Compound & Space group & System & Method & Remark & Result & measured \\
\hline
Y$_2$Pd$_3$RhGe$_4$ & C222, #21 & - & r2SCAN+rVV10 & - & DOS near E$_F$ (about ±0.4 eV) 0.477 states/eV per atom & - \\
Ti$_5$Sn$_3$O & P6$_3$/mcm, #193 & neutral Sn$_{\mathrm{Ti}}$ defect (8-fold site), 36-atom supercell & GGA-PBEsol & - & DOS near E$_F$ (about ±0.4 eV) 0.699 states/eV per atom & - \\
MgLa3Bi5 & P63/mcm & Cd substituting for Mg, 1 in 4 & GGA-PBEsol & - & lattice parameter along the a axis 9.714 Å; c-axis length 6.509 Å; average distance from the dopant site to its 8 nearest neighbors 3.140 Å; ΔV$_{atom}$/V$_{atom}$ 0.206 % & - \\
VZn7 & Fm-3m & Cr substituting for V, 1 in 4 & GGA-PBEsol & doubtful & DOS near E$_F$ (about ±0.4 eV) 0.379 states/eV per atom; spin polarization P close to the Fermi level 0.12 %; net spin magnetic moment per cell 0.872 Bohr magnetons; maximum local spin moment 2.025 Bohr magnetons & - \\
La$_5$NO$_2$Se$_2$S$_2$ & C2/m, #12 & - & GGA-PBEsol & - & hole effective mass m$_h$* harmonically averaged over directions 2.070 m_e; mixing energy relative to La$_5$NO$_2$S$_4$ and La$_5$NO$_2$Se$_4$ in the C2/m structure -3.747 meV atom⁻¹ & - \\
Fr$_2$CdSe$_2$ & Ibam, #72 & Ga$_{\mathrm{Cd}}$ defect, 1 of 6 replaced & GGA-PBEsol & doubtful: the moment doesn't fit the electron count, so bands are partly filled on this k-mesh & net spin magnetic moment per cell 0.810 Bohr magnetons; maximum local spin moment 0.163 Bohr magnetons & - \\
Cd$_3$Hg$_2$S$_4$Se & I$\bar{4}$m2, #119 & - & PET-MAD-S 1.6+D3(BJ) (machine-learned potential) & - & compression modulus 58 GPa & - \\
ZrVI$_6$ & P$\bar{3}$1m, #162 & neutral Ar$_{\mathrm{i}}$ defect, 24-atom supercell & DFT-LDA & not the ground state; doubtful: the moment doesn't fit the electron count, so bands are partly filled on this k-mesh & net spin magnetic moment per cell 8.037 Bohr magnetons; maximum local spin moment 2.177 Bohr magnetons & - \\
MgAl2O4 & Cmcm & Au substituting for Al, 1 in 12 & HSE06 hybrid DFT & - & lattice parameter along the a axis 2.823 Å; lattice constant b 9.275 Å; c-axis length 9.389 Å; average distance from the dopant site to its 6 nearest neighbors 2.122 Å; ΔV$_{atom}$/V$_{atom}$ 3.464 % & - \\
IrCo(10$\bar{1}$1) & P$\bar{3}$m1, #164 & 8.8 Å slab & GGA-PBEsol & - & DOS near E$_F$ (about ±0.2 eV) 1.214 states/eV per atom; spin polarization P close to the Fermi level -12.52 %; maximum local spin moment 1.893 Bohr magnetons & - \\
TaNbS4 & I41md & - & r2SCAN meta-GGA & - & formation energy -1.08 eV atom⁻¹ & - \\
In$_3$Al$_3$P$_4$Sb$_2$ & P1, #1 & neutral Sb$_{\mathrm{i}}$ defect, 48-atom supercell, referenced to the pure elements & AM05 & doubtful: it includes the strain energy of another functional's geometry & formation energy E$_f$ 2.36 eV & - \\
Hf$_3$Zr$_6$N & Cmc2$_1$, #36 & - & optB88-vdW & - & DOS near E$_F$ (about ±0.4 eV) 0.847 states/eV per atom & - \\
Pt$_2$CuAl & P4/mmm, #123 & Ca$_{\mathrm{Pt}}$ defect, 1 of 16 replaced & GGA-PBEsol & - & ΔE$_{sub}$ 1.91 eV & - \\
ScNi & Pm$\bar{3}$m, #221 & - & MACE-MPA-0 (machine-learned potential) & - & formation energy -0.50 eV atom⁻¹ & formation enthalpy = -89.4 kJ/mol, or -0.4633 eV/atom (powder, direct synthesis calorimetry) \\
LaSc$_2$In$_3$ & P4/mmm, #123 & - & MACE-MPA-0 (machine-learned potential) & without LO-TO splitting & highest-frequency Γ mode without LO–TO splitting 173 cm-1 & - \\